Q: What does r2SCAN meta-GGA give for rock-salt zinc polonide?
A: The volume per atom is 25.8 Å^3/atom.
As measured, ZnPo (F-43m) has a volume of 31.39 Å³/atom (diffraction).

Task: estimate the r2SCAN meta-GGA result for PuRh2Si2 (I4/mmm) (+1% biaxial strain in the (100) plane) (remark: not the ground state).
Answer: volume per atom 16.7 Å^3/atom